First-principles data

| Compound | Symmetry | Case | Functional | Calculated band gap [eV] | lab value |
|---|---|---|---|---|---|
| ordered Ge0.125Si0.875 | Pmm2, orthorhombic | under 4 GPa | HSE06@PBE | 0.99 | - |
| α-Cs3Sb2Cl9 | P321, trigonal | (11-20) biaxial strain, ε_∥ = -2.25%, ε_⊥ = 0 | BLYP | 2.37 | unstrained Cs3Sb2Cl9 (P321): optical gap = 2.86 eV (single crystal, 295 K, UV-vis absorption edge) |